Simulation summary

| crystal | symmetry | case | functional | remark | result | experiment |
|---|---|---|---|---|---|---|
| In2AlSbAs2 | P3m1 | +1.6% biaxial strain in the (0001) plane, other dimensions held | DFT-PBEsol | without LO-TO splitting | maximum zone-center phonon frequency (no LO-TO splitting) 333 cm^-1 | - |
| kesterite Cu2ZnSnS4 | - | biaxially strained by -0.8% in the (001) plane | DFT-PBEsol | - | lattice parameter a 5.339 Å; c-axis length 10.88 Å; theoretical density 4.706 g/cm3; mean NN distance 2.302 Å; minimum first-shell distance around Cu 2.275 Å; first-shell Cu bond distance (max.) 2.277 Å | unstrained Cu2ZnSnS4 (I-4): a = 5.434, c = 10.856 Å (single crystal, stoichiometric); unstrained Cu2ZnSnS4 (kesterite, I-4): density = 4.564 g/cm³ (300 K, X-ray) |
| Ga4Al2P5As | Cm, no. 8 | biaxially strained by +1% in the (001) plane | DFT-PBE | - | direction-averaged hole mass m_h (harmonic mean) 0.287 m_e | - |
| SnMoSe4 | P-3m1, no. 164 | - | vdW-DF | doubtful: it includes the strain energy of another functional's geometry | ΔH_f -0.18 eV/atom | - |
| K2Ag2SeTe | P4mm, no. 99 | - | PET-MAD-S 1.6 (machine-learned potential) | - | G_H 13.82 GPa; Young's modulus (Voigt–Reuss–Hill average) 35.70 GPa; elastic constant C11 53.71 GPa; elastic constant C12 9.71 GPa; elastic constant C13 21.39 GPa; elastic constant C33 43.90 GPa | - |
| Be2NiCdAl2 | Pm, no. 6 | P = 12 GPa | DFT-PBEsol | - | mean density of states in a window of roughly ±0.4 eV centred on E_F 0.347 states/eV per atom | - |
| wurtzite SiC | - | -1% strain applied along the [11-20] axis | GFN1-xTB (tight binding) | without LO-TO splitting | maximum zone-center phonon frequency (no LO-TO splitting) 715 cm^-1 | unstrained SiC (3-layer polytype, F-43m): highest zone-centre phonon = 795 cm⁻¹ (Raman) |
| CdC6 | P6/mmm, no. 191 | P = 1.5 GPa | DFT-PBE | - | lattice parameter a 4.261 Å; c-axis length 6.870 Å; theoretical density 2.836 g/cm3; mean NN distance 1.746 Å; (V − V_0)/V_0 -18.21 % | - |
| LaLuO3 | P2_1/m, no. 11 | - | RPBE | doubtful: it includes the strain energy of another functional's geometry | ΔH_f -3.39 eV/atom | - |
| cubic Sr2CdWO6 | - | P = 2 GPa | DFT-PBE | - | calculated E_g 2.98 eV | - |
| CdSnGe2O7 | C2, no. 5 | - | DFT-PBEsol | - | direction-averaged hole mass m_h (harmonic mean) 2.439 m_e | - |
| Nb | Im-3m, no. 229 | - | SevenNet-l3i5 (machine-learned potential) | - | elastic constant C11 228.1 GPa; elastic constant C12 150.4 GPa; elastic constant C44 -3.32 GPa | C11 = 240.2 GPa (single crystal), C12 = 135 GPa (bcc), C44 = 28.73 GPa (bcc, single crystal, 300 K) |
| In2S3 | R-3m, no. 166 | biaxially strained by +1.5% in the (0001) plane | r2SCAN+rVV10 | without LO-TO splitting | maximum zone-center phonon frequency (no LO-TO splitting) 287 cm^-1 | unstrained In2S3 (beta, I41/amd): highest zone-centre phonon = 368 cm⁻¹ (300 K, Raman) |
| In3Al3PAs5 | Cm, no. 8 | [001] axis strained by -4.5%, remaining dimensions unchanged | DFT-PBEsol | - | mean NN distance 2.447 Å; minimum first-shell distance around In 2.535 Å; first-shell In bond distance (max.) 2.604 Å | - |
| InGa2AlSe4 | P3m1, no. 156 | - | vdW-DF-cx | - | ΔH_f -0.55 eV/atom | - |
| SF4 | P2_12_12_1, no. 19 | - | HSE06@PBE | - | calculated lowest direct band-gap energy E_dir 6.527 eV | - |